formula & symmetry & case & experiment & functional & remark & highest-frequency Γ mode without LO–TO splitting [1/cm] \\
\hline
HfO2 & P42/nmc & +1.5% biaxial strain in the (001) plane & unstrained HfO2 (P21/c): highest zone-centre phonon = 773 cm⁻¹ (Raman scattering) & PBEsol & without LO-TO splitting & 655 \\
RuPt & No. 123 & (001) biaxial strain, ε = -0.8% & - & PET-OMAD-S (machine-learned potential) & without LO-TO splitting & 208 \\
ScInAl2O6 & R3 & +2% biaxial strain in the (11-20) plane, other dimensions held & - & PBEsol & without LO-TO splitting & 646 \\
MgSiNSb & No. 156 & ε_[0001] = -1%, uniaxial & - & revPBE & without LO-TO splitting & 830 \\
ordered HgS$_{0.625}$Se$_{0.375}$ & No. 156 & - & - & Stillinger-Weber (force field) & without LO-TO splitting & 343 \\
BiSbTe$_3$ & - & 2D form, under an in-plane biaxial strain of +1.6% & - & PET-OMAD-S (machine-learned potential) & without LO-TO splitting & 164 \\
GeHfO$_4$ & No. 186 & - & - & MACE-MPA-0 (machine-learned potential) & without LO-TO splitting & 915 \\
SrNdV$_2$O$_5$ & No. 123 & - & - & PET-OMat-S (machine-learned potential) & without LO-TO splitting & 636 \\
CdSn$_2$Se$_2$Te & No. 44 & - & - & MACE-MPA-0 (machine-learned potential) & without LO-TO splitting & 128 \\
Sr$_2$CrMoO$_8$ & No. 119 & - & - & MACE-MPA-0 (machine-learned potential) & without LO-TO splitting & 883 \\
ordered W$_{0.5}$Mo$_{0.5}$O$_3$ & No. 123 & under an applied pressure of 9 GPa & - & PET-OMat-S (machine-learned potential) & without LO-TO splitting & 1036 \\
VMnAl$_2$B$_2$ & No. 38 & - & - & PET-OMat-S (machine-learned potential) & without LO-TO splitting & 891 \\
2H-WSe$_2$ & - & under an applied pressure of 1.5 GPa & WSe2 (P63/mmc) at ambient pressure: highest zone-centre phonon = 310 cm⁻¹ (resonant Raman scattering) & PBE+D3(BJ) & without LO-TO splitting & 309 \\
Li2CdSiTe4 & I-4 & - & - & PBE & without LO-TO splitting & 341 \\
Ge3Si5 & Amm2 & -1.6% uniaxial strain along [010] & - & r2SCAN & without LO-TO splitting & 486 \\
ordered Ge$_{0.5}$Si$_{0.5}$O$_2$ & No. 65 & shear strain of +1.5% between the [010] and [100] directions & - & PBE & without LO-TO splitting & 845 \\
AlBNAs & No. 160 & - & - & PBEsol & without LO-TO splitting & 864 \\
Ga$_2$AlN$_3$ & No. 186 & shear strain of +1.12% between the [0001] and [11$\bar{2}$0] directions & - & PBEsol & without LO-TO splitting & 801 \\
wurtzite AlSb & - & - & AlSb (F-43m): highest zone-centre phonon = 319 cm⁻¹ (infrared reststrahlen reflectivity) & PBE & without LO-TO splitting & 311 \\
Zr$_3$Ta$_3$In$_4$ & No. 38 & - & - & PET-OMat-S (machine-learned potential) & without LO-TO splitting & 237 \\
hexagonal-diamond Ge & P63/mmc & +2.4% biaxial strain in the (0001) plane & unstrained Ge (4-layer polytype, P63/mmc): highest zone-centre phonon = 299 cm⁻¹ (powder, Raman) & r2SCAN & without LO-TO splitting & 284 \\
PtCu$_5$ & No. 12 & - & - & EAM (force field) & without LO-TO splitting & 284 \\
KCu$_3$O$_2$ & No. 166 & - & - & PBEsol & without LO-TO splitting & 662 \\
rhombohedral BN & - & - & highest zone-centre phonon = 1366 cm⁻¹ (rhombohedral, ABC stacking, powder, Raman spectroscopy) & rev-vdW-DF2 & without LO-TO splitting & 1342 \\